{"formula": "cubic NbRu2Al", "sg": "Fm-3m", "xc": "BLYP", "volume [Å³ per atom]": 15.3, "experimental value": "volume = 14.43 Å³/atom (diffraction)"}
{"formula": "orthorhombic calcium fluoride", "sg": "Pmc21", "case": "[100], [010] shear strain component = +2.25%", "xc": "HSE06@PBE", "computed band gap [eV]": 8.61, "experimental value": "unstrained CaF2 (Fm-3m): band gap = 12.0 eV"}
{"formula": "Cu3Au-type Pt3Mn", "case": "↑↓↑↓ spin stacking of (110) planes", "xc": "DFT (PBE)", "density of states within about 0.4 eV of the Fermi level [states/eV per atom]": 0.867, "largest spin moment on one atom [μB]": 3.668, "energy relative to the ferromagnetic start [meV per Mn atom]": 34.66, "experimental value": "Pt3Mn (Pm-3m): ordered moment = 3.72 μB (for Mn, Mn site, incompletely ordered alloy, polarized neutron diffraction)"}
{"formula": "trigonal In2AlAs2Sb", "sg": "P3m1", "case": "(0001) plane strained biaxially by -2.4%", "xc": "DFT (PBEsol)", "volume [Å³ per atom]": 27.4}
{"formula": "rhombohedral LaScB2O6", "sg": "R-3", "case": "[11-20] axis strained by +1.5%, remaining dimensions unchanged", "xc": "MACE-MPA-0 (machine-learned potential)", "energy relative to the unstrained cell [meV/atom]": 1.969, "uniaxial stress, positive in tension [GPa]": 3.486}
{"formula": "monoclinic YScAlN3", "sg": "C2/m", "case": "[001] axis strained uniaxially by +2.4%", "xc": "DFT (PBE)", "lattice constant a [Å]": 10.53, "lattice constant b [Å]": 3.191, "lattice constant c [Å]": 9.278, "density [g/cm³]": 4.774, "mean distance to the nearest neighbour [Å]": 2.156, "shortest distance from Y to its first shell of neighbours [Å]": 2.309}
{"formula": "AgPd2FeO4", "sg": "C2/m", "xc": "CHGNet 0.3.0 (machine-learned potential)", "lowest optical phonon at the zone centre (negative if imaginary) [cm⁻¹]": 50.02}
{"formula": "hexagonal Mn4HgPb", "sg": "P-6m2", "xc": "MACE-MPA-0 (machine-learned potential)", "remark": "not the ground state", "elastic constant C44 [GPa]": 23.04}
{"formula": "tetragonal Ag6Cr2O8BrCl", "sg": "P4mm", "xc": "DFT (PBE)", "formation energy [eV per atom]": -0.94}
{"formula": "MgZn3S2Se2", "sg": "P3m1", "case": "+3% uniaxial strain along [1-100]", "xc": "SevenNet-0 (machine-learned potential)", "energy relative to the unstrained cell [meV/atom]": 4.000, "uniaxial stress, positive in tension [GPa]": 1.892}
{"formula": "Ti5MoN6", "sg": "C2/m", "case": "-3.6% uniaxial strain along [001]", "xc": "WC", "density of states within about 0.4 eV of the Fermi level [states/eV per atom]": 0.436}
{"formula": "trigonal Co2PdSi6", "sg": "P-3m1", "xc": "PW91", "remark": "doubtful: it includes the strain energy of another functional's geometry", "formation energy [eV per atom]": -0.35}